First-principles data

Ge5C3 (Cm)
functional: PBE
density of states within about 0.2 eV of the Fermi energy: 0.122 states/eV per atom

B₂CoNi₃ (Fmm2), +1.5% uniaxial strain along [001]
functional: PBE
density of states within about 0.2 eV of the Fermi energy: 0.751 states/eV per atom
spin polarization near the Fermi level: -16.42 %
maximum site-projected spin moment: 0.690 μ_B
energy relative to the unstrained structure: 2.113 meV per atom
longitudinal stress in uniaxial tension (+) or compression (−): 4.895 GPa

CoNiO2 (R-3m), -0.75% uniaxial strain along [0001]
functional: PBEsol
density of states within about 0.2 eV of the Fermi energy: 0.631 states/eV per atom
average electron speed at the Fermi level: 1.379 10⁵ m/s
spin polarization near the Fermi level: -99.33 %
maximum site-projected spin moment: 2.306 μ_B
energy relative to the unstrained structure: 0.325 meV per atom
longitudinal stress in uniaxial tension (+) or compression (−): -1.144 GPa

CuGaTe₂ (copper gallium telluride) (P4/mmm)
functional: PBE
density of states within about 0.2 eV of the Fermi energy: 0.503 states/eV per atom
average electron speed at the Fermi level: 7.176 10⁵ m/s
total-energy difference E − E_I-42d: 186.0 meV per atom

AuBiBr₆Cs₂ (P4/mmm), at 4 GPa
functional: r2SCAN
remark: doubtful
density of states within about 0.2 eV of the Fermi energy: 0.136 states/eV per atom

CdLi₂Pb (P-6m2)
functional: SCAN
density of states within about 0.2 eV of the Fermi energy: 0.450 states/eV per atom
average electron speed at the Fermi level: 9.080 10⁵ m/s

Heusler MnRh₂Sn
functional: PBE
density of states within about 0.2 eV of the Fermi energy: 0.482 states/eV per atom
average electron speed at the Fermi level: 4.235 10⁵ m/s
spin polarization near the Fermi level: 13.06 %
maximum site-projected spin moment: 3.802 μ_B
free-carrier plasma energy averaged over all directions: 4.464 eV
orientationally averaged ρλ figure of merit: 13.82 10⁻¹⁶ Ω m²

Ni₂PdRuSi₄ (Pm), +0.75% uniaxial strain along [010]
functional: PBEsol
density of states within about 0.2 eV of the Fermi energy: 0.259 states/eV per atom
energy relative to the unstrained structure: 0.356 meV per atom
longitudinal stress in uniaxial tension (+) or compression (−): 0.911 GPa

HfS₄Sn (P-4m2), at 1.5 GPa
functional: PBEsol
density of states within about 0.2 eV of the Fermi energy: 0.105 states/eV per atom

B₃Ru₂ (P6₃/mmc), -1% biaxial strain in the (0001) plane
functional: PBEsol
density of states within about 0.2 eV of the Fermi energy: 0.207 states/eV per atom
energy relative to the unstrained structure: 3.728 meV per atom
average in-plane stress (tensile positive): -6.682 GPa

Al₃In₂PSb₄ (R3m)
functional: PW91
remark: doubtful
density of states within about 0.2 eV of the Fermi energy: 0.036 states/eV per atom

B2 nickel monoaluminide (Pm-3m)
functional: PBE
density of states within about 0.2 eV of the Fermi energy: 0.423 states/eV per atom
average electron speed at the Fermi level: 6.947 10⁵ m/s
GH: 72.16 GPa
VRH-averaged elastic modulus E: 188.2 GPa
C11: 205.9 GPa
C12: 136.8 GPa
lab value: shear modulus 71.5 GPa (polycrystal, 295 K), Young's modulus 184 GPa (B2, 298 K), C11 212 GPa, C12 135.4 GPa (single crystal)

CdFeOS (R3m)
functional: optB88-vdW
remark: doubtful: the average over energy may be far from the value at the Fermi level itself, and can even change the other way
density of states within about 0.2 eV of the Fermi energy: 0.697 states/eV per atom

L12 yttrium trialuminide
functional: r2SCAN
density of states within about 0.2 eV of the Fermi energy: 0.280 states/eV per atom
average electron speed at the Fermi level: 8.708 10⁵ m/s
GH: 69.03 GPa
VRH-averaged elastic modulus E: 161.4 GPa
C11: 171.1 GPa
C12: 36.29 GPa

cubic perovskite BiFeO₃
functional: LDA
density of states within about 0.2 eV of the Fermi energy: 0.520 states/eV per atom
spin polarization near the Fermi level: -56.57 %
maximum site-projected spin moment: 2.476 μ_B
lab value: BiFeO3 (R3c): ordered moment 3.75 μB (for Fe)

Ni₃Ru₇ (Amm2), -1.6% biaxial strain in the (100) plane
functional: PBEsol
density of states within about 0.2 eV of the Fermi energy: 1.107 states/eV per atom